## rhombohedral GeSb₂S₂Te₂ (R3m, rhombohedral), 2D sheet, 1L
rev-vdW-DF2 results
remark: doubtful
electron affinity: 4.40 eV

## cristobalite-type BPO₄, neutral boron vacancy defect, 30-atom cell, chemical potentials of the pure elements
PW91 results
remark: doubtful: it includes the strain energy of another functional's geometry
formation enthalpy: 11.21 eV

## Sr₂PbSn₃O₆, 2D sheet
DFT-PBE results
remark: doubtful: the cell and its end members may not have kept one structure
enthalpy of mixing from the two-dimensional end members PbSnO₂ and SrSnO₂ of the same structure type: -18.63 meV per atom

## monoclinic W₄FeCoB₄ (C2/m, monoclinic)
DFT-PBE results
V/N: 10.4 A^3/atom

## rhombohedral AlCu(101̄0) surface (R3̄m, rhombohedral), thickness t = 6.4 Å
DFT-PBE results
E_vac − EF: 4.31 eV

## TiH₂, (111) surface slab, about 8 Å thick, with chlorine in place of the outermost hydrogen
DFT-PBEsol results
computed band gap: 0.00 eV

## PtNi2 (P-3m1), (10-11) surface, 4.3 Å film
DFT-PBE results
E_vac − EF: 4.78 eV

## L12 Fe₃Pt(111) surface, thickness t = 4.3 Å
PET-OMat-S (machine-learned potential) results
surface energy γ: 1.93 J m-2

## monoclinic WMo₃S₂Se₆ (Cm, monoclinic), bismuth at the molybdenum position (site 1 of 3), 1 out of 6
r2SCAN+rVV10 results
max. atomic spin moment ms: 0.223 μB

## In4TeSeS2 (Pm)
r2SCAN+D4 results
remark: doubtful: it includes the strain energy of another functional's geometry
formation enthalpy: -0.63 eV atom⁻¹

## monoclinic Ni₃In₂Bi₂(001) surface (C2/m, monoclinic), thickness t = 5.2 Å
DFT-PBE results
remark: doubtful
DOS near EF (about ±0.2 eV): 0.797 states/eV per atom

## tetragonal FeCo₂Ni(100) surface (I4̄m2, tetragonal), thickness t = 7.0 Å
DFT-PBEsol results
E_vac − EF: 4.77 eV

## hexagonal-diamond Ge(0001) surface (P6₃/mmc, hexagonal), film thickness: 9.9 Å, termination: H
vdW-DF-cx results
IP: 4.35 eV

## zinc-blende SiGe (F-43m), (110) surface, 7.9 Å film, hydrogen-capped
DFT (LDA) results
electron affinity: 3.16 eV

## rhombohedral NaTaN₂(112̄0) surface (R3̄m, rhombohedral), thickness t = 7.8 Å
DFT-r2SCAN results
electron affinity: 2.66 eV

## hexagonal YAuGe(112̄0) surface (P6₃mc, hexagonal), thickness t = 4.4 Å
PET-OMat-S (machine-learned potential) results
surface energy γ: 1.10 J m-2

## rock-salt CaSe (Fm3̄m, cubic)
DFT-PBEsol results
lattice parameter along the a axis: 5.876 Å
theoretical density: 3.898 g cm⁻³
mean nearest-neighbor separation: 2.938 Å
avg. distance from Se to its 6 NNs: 2.938 Å
expt.: a = 5.924 Å (rock salt), density 3.8 g/cm³ (cubic, 298 K)

## monoclinic HfTa₂C₃ (C2/m, monoclinic), oxygen at the carbon position (site 1 of 2), 1 out of 15
DFT-r2SCAN results
lattice parameter along the a axis: 5.520 Å
b: 9.608 Å
lattice constant c: 3.199 Å
average bond length at the dopant site (6 nearest neighbors): 2.358 Å
change in cell volume per atom: 0.160 %

## CsPbBr3 (I4/mcm), (100) surface, 8.1 Å film
PBE+D3 results
IP: 5.93 eV
expt.: CsPbBr3 (Pnma): ionisation energy 5.8 eV (film)

## trigonal Bi₃Te₂Se (P3m1, trigonal)
PBE+D3(BJ) results
lattice parameter along the a axis: 4.351 Å
lattice constant c: 23.33 Å

## rhombohedral ordered Sc₀.₅Al₀.₅N(112̄0) surface (R3̄m, rhombohedral), thickness t = 4.6 Å
SCAN results
computed band gap: 0.42 eV

## orthorhombic Ge₂N₂O(010) surface (Cmc2₁, orthorhombic), thickness t = 5.8 Å
DFT-HSE06 results
IP: 7.23 eV

## orthorhombic MnSiO₄ (Cmmm, orthorhombic)
DFT-PBE results
lattice parameter along the a axis: 6.164 Å
b: 6.186 Å
lattice constant c: 2.755 Å

## monoclinic As₂SSeCl₂ (P2₁/m, monoclinic)
PBE+D3(BJ) results
formation enthalpy: -0.45 eV atom⁻¹